Computed values

Crystal, Space group, Case, Method, Remark, Result, measured
Sr4SnTe5, R-3m, -, SOGGA, -, calculated VBM–CBM gap 1.32 eV, -
montroydite (HgO), Pnma, -, LDA, doubtful: it includes the strain energy of another functional's geometry, formation energy -0.52 eV per atom, "formation enthalpy = -90.83 kJ/mol (yellow, orthorhombic, 298 K)"
ZnMoO4, P2/c, "+3% uniaxial strain along [001], other dimensions held", r2SCAN, -, calculated minimum direct band gap 2.552 eV, "unstrained ZnMoO4 (wolframite, P2/c): band gap = 3.22 eV"
KNO2, C2, -, HSE06, -, min. optical phonon freq. at Γ (imag. as negative) 74.21 cm^-1, -
B20 RuSi, -, +1.5% uniaxial deformation along [001], rVV10, -, volume per atom 13.6 Å^3/atom, -
LaHBrI, R3m, at 2 GPa, vdW-DF-cx, -, volume per atom 25.1 Å^3/atom, -
AlB4N5, I-4, at 6 GPa, r2SCAN, without LO-TO splitting, highest Γ-point phonon frequency 1066 cm^-1, -
Al2In2PAsSb2, Cm, -1% uniaxial deformation along [100], PBEsol, -, min. optical phonon freq. at Γ (imag. as negative) 33.50 cm^-1, -
ZrAuAg2, I-4m2, -, r2SCAN, -, ab-plane ρ × λ 10.89 10⁻¹⁶ Ω m²; ρ × λ parallel to the c axis 16.54 10⁻¹⁶ Ω m², -
Mg2Cd2Zn2TeSe5, Pm, -, r2SCAN, -, volume per atom 27.0 Å^3/atom, -
Al2PAs, R-3m, -, PET-OMat-S (machine-learned potential), -, formation energy -0.28 eV per atom, -
Cd2HgS2Te, P3m1, -, r²SCAN+D3(BJ), -, formation energy -0.52 eV per atom, -
BeCdGe2As4, I-4, -2% uniaxial deformation along [001], PBEsol, -, min. optical phonon freq. at Γ (imag. as negative) 62.24 cm^-1, -
PtGeSTe, C2/m, -, r2SCAN, -, volume per atom 21.6 Å^3/atom, -
Y4Hf3ZrAs4, C2/m, -, PBEsol, -, volume per atom 21.2 Å^3/atom, -
CaZn2WO6, R3, -, WC, -, formation energy -2.10 eV per atom, -
Cs3Ag3P2, R-3m, -, PBEsol, -, volume per atom 30.2 Å^3/atom, -
HfTi2InB, P4/mmm, -, BEEF-vdW, -, electronic DOS in a window of about ±0.2 eV centered on the Fermi energy 0.702 states/eV per atom; polycrystalline shear modulus in the Voigt-Reuss-Hill approximation 90.26 GPa; aggregate Young's modulus Y (VRH) 218.0 GPa; elastic stiffness constant C11 273.3 GPa; elastic stiffness constant C12 54.85 GPa; elastic stiffness constant C13 39.77 GPa, -
K2NiF4-type Ca2SiO4, I4/mmm, +2% (100) biaxial strain, HSE06+BSE, -, binding energy of the first direct exciton 0.602 eV; lowest optically allowed excitonic transition energy 6.232 eV; n at 589 nm including e–h interaction 1.966, "unstrained Ca2SiO4 (larnite): refractive index = 1.715 (at 589 nm, single tabulated value)"
Ca3YAu4Li4, Cm, -, PET-MAD-S 1.6 (machine-learned potential), -, polycrystalline shear modulus in the Voigt-Reuss-Hill approximation 13.66 GPa; aggregate Young's modulus Y (VRH) 36.62 GPa; ω_max(Γ) of the simulation cell 382.3 cm^-1; CaAuLi–YAuLi mixing energy (Imm2 endmembers as reference) -2.337 meV/atom; isotropic Poisson ratio (VRH) 0.340; longitudinal wave speed c_L in a polycrystal 2.934 km s⁻¹, -
PdAu2AgIn, P3m1, on the lattice of CoAu2AgIn, LDA, -, electronic DOS in a window of about ±0.2 eV centered on the Fermi energy 0.337 states/eV per atom, -
wolframite-type GaTaO4, P2/c, -1.2% (001) biaxial strain, B3LYP, -, calculated minimum direct band gap 5.578 eV; E(ε) − E(0) 3.628 meV/atom; mean in-plane stress σ_∥ (positive = tensile) -4.549 GPa, -
HgNi, Pm-3m, -2.25% (001) biaxial strain, vdW-DF2, without LO-TO splitting, highest Γ-point phonon frequency 136 cm^-1, -
zinc-blende MgTe, -, -, GW (G0W0@r²SCAN), -, calculated VBM–CBM gap 3.99 eV, band gap = 3.6 eV
AgCuTl2S4, I-42m, "+3.6% equibiaxial strain in (001), other strain components zero", PET-MAD-S 1.6 (machine-learned potential), -, E(ε) − E(0) 23.52 meV/atom; mean in-plane stress σ_∥ (positive = tensile) 4.072 GPa, -
WGe2, I4/mmm, -1% uniaxial deformation along [110], r2SCAN, -, volume per atom 14.9 Å^3/atom, -
CoPd3Ni8, C2/m, -, PET-OMat-S (machine-learned potential), -, polycrystalline shear wave velocity 2.843 km s⁻¹; θ_D^el 413.3 K, -
Sr3Y4O9, R3, -, HSE06, -, calculated minimum direct band gap 5.227 eV, -
BaAu2As2, P21/m, -, PET-OMat-S (machine-learned potential), -, polycrystalline shear modulus in the Voigt-Reuss-Hill approximation 22.71 GPa; aggregate Young's modulus Y (VRH) 61.31 GPa; isotropic Poisson ratio (VRH) 0.350; longitudinal wave speed c_L in a polycrystal 3.217 km s⁻¹; polycrystalline shear wave velocity 1.546 km s⁻¹; θ_D^el 179.9 K, -
B20 NiSi, -, -2.4% uniaxial deformation along [111], r²SCAN+rVV10, -, electronic DOS in a window of about ±0.2 eV centered on the Fermi energy 0.303 states/eV per atom, -
SiC, P42/mnm, "-3% uniaxial strain along [100], other dimensions held", evGW@r²SCAN, -, calculated minimum direct band gap 3.839 eV, "unstrained SiC (3C, F-43m): smallest direct gap = 6.0 eV (298 K)"
NbNi2Al, P4/mmm, -, r²SCAN+rVV10, -, formation energy -0.44 eV per atom, -